DFT results

Task: estimate the DFT-PBEsol result for Sc2CoGaGe in C2/m.
Answer: D(E) averaged from about 0.2 eV below to about 0.2 eV above E_F 0.679 states/eV per atom

Q: What does DFT-PBEsol give for Li2SiF6 in P321?
A: The V/N is 9.9 Å^3/atom.

Task: estimate the DFT (r2SCAN) result for La12PdAuIn4 in P-62m.
Answer: V/N 32.1 Å^3/atom

Q: What does SevenNet-l3i5 (machine-learned potential) give for RbLiCuAs in P2_1/m (+1% biaxial strain in the (001) plane)?
A: The V/N is 26.5 Å^3/atom.

Q: What does evGW0@r2SCAN give for CaSe2 in C2/c?
A: The theoretical smallest direct gap is 1.941 eV.

Task: estimate the DFT (r2SCAN) result for CdSiN2 in R-3m.
Answer: density 4.494 g cm⁻³, mean nearest-neighbour distance 1.797 angstrom, cell parameter a 3.594 angstrom, unit-cell parameter c 16.70 angstrom and ⟨d_NN⟩ (Si site, 2-fold coordination) 1.599 angstrom

Task: estimate the DFT-PBEsol result for pyrite-type ZnO2.
Answer: arithmetic mean of the Voigt and Reuss shear moduli 67.82 GPa, Hill-averaged Young's modulus 178.1 GPa, elastic stiffness coefficient c11 249.4 GPa, elastic stiffness coefficient c12 113.8 GPa and elastic stiffness coefficient c44 67.84 GPa

Q: What does SevenNet-0+D3(BJ) (machine-learned potential) give for C6H6N2OS2 in P2_1 (at 0.5 GPa) (remark: doubtful: it relaxed to a cell whose proportions differ from the given one's by over 8%)?
A: The V/N is 10.1 Å^3/atom.
Experiment gives C6H6N2OS2 (P21) at ambient pressure a volume of 11.79 Å³/atom (203 K, diffraction).

Task: estimate the PBE0 result for CuAuAl2Se4 in I-4 (at 2 GPa).
Answer: theoretical smallest direct gap 2.530 eV

Task: estimate the DFT (r2SCAN) result for V2FeCo3 in C2 (remark: doubtful).
Answer: net magnetization 0.84 Bohr magnetons per atom

Task: estimate the MACE-MPA-0 (machine-learned potential) result for CoIr2Ge4 in C2/m.
Answer: ΔH_f -0.22 eV atom⁻¹

Q: What does hybrid DFT (HSE06) give for TaTcIrAl in P4_2/mmc (remark: doubtful: it includes the strain energy of another functional's geometry)?
A: The ΔH_f is -0.91 eV atom⁻¹.

Task: estimate the DFT-PBEsol result for Cr2TaNbC4 in R3m (R3m order with 20% unlike pairs).
Answer: V/N 9.7 Å^3/atom

Q: What does DFT-PBEsol give for KLiZnO2 in C2/m?
A: The theoretical smallest direct gap is 2.321 eV.

Task: estimate the r2SCAN+rVV10 result for Sc2Si4O11 in P-1 (remark: doubtful).
Answer: directionally averaged hole effective mass (harmonic mean) 5.608 m0

Q: What does PBEsol+DMFT give for Ru5InAl4 in P4/mmm (on the lattice of Fe5InAl4)?
A: The largest long-lived d-shell local moment in the paramagnetic state is 0.143 μB, the largest instantaneous d-electron local moment is 1.413 μB and the mass enhancement m*/m is 1.192.

Q: What does HSE06+BSE give for HCl in Pnma (at 1.5 GPa)?
A: The binding energy of the first direct exciton is 1.486 eV and the refractive index n at 589 nm with electron-hole interaction is 1.777.

Task: estimate the PET-MAD-S 1.6 (machine-learned potential) result for La2Ir4GeSn3 in P-4m2.
Answer: ΔH_f -0.68 eV atom⁻¹

Task: estimate the DFT (r2SCAN) result for Mo3GeSi5 in I4mm (+2% biaxial strain in the (110) plane).
Answer: D(E) averaged from about 0.2 eV below to about 0.2 eV above E_F 0.080 states/eV per atom, energy relative to the unstrained structure 17.15 meV atom⁻¹ and mean in-plane stress σ_∥ (positive = tensile) 9.645 GPa

Q: What does DFT (r2SCAN) give for Hf2NbVO8F2 in Cm (remark: doubtful: two programs disagree under PBEsol)?
A: The ΔH_f is -3.33 eV atom⁻¹.

Q: What does DFT (r2SCAN) give for CsLiTlBi in R3m?
A: The V/N is 37.8 Å^3/atom.

Q: What does DFT-PBEsol give for LiScRhSb in F-43m?
A: The V/N is 16.1 Å^3/atom.

Q: What does DFT-PBEsol give for PtCo3Ni in R3m (+1.5% uniaxial strain along [010])?
A: The net magnetization is 1.23 Bohr magnetons per atom.

Task: estimate the hybrid DFT (HSE06) result for In4Al2P5As in P3m1 (-1.6% biaxial strain in the (0001) plane).
Answer: theoretical energy band gap 1.55 eV